First-principles data

At the r2SCAN+rVV10 level, Ca3SnH2 (Cmcm, orthorhombic) shows a volume of 21.7 Å^3/atom. Experimentally, Ca3SnH2 (Cmcm) has a volume of 21.93 Å³/atom (296 K, diffraction).
According to GGA-PBE, K2MnTiS4 (C2) has a volume of 28.3 Å^3/atom.
At the r²SCAN level, GdYb4O5 (I4/m, tetragonal) shows a volume of 13.7 Å^3/atom.
According to r2SCAN+rVV10, Rb2AgNbS4 (I-4, tetragonal) has a volume of 29.1 Å^3/atom. In the lab, Rb2AgNbS4 (Fddd) shows a volume of 29.60 Å³/atom (diffraction).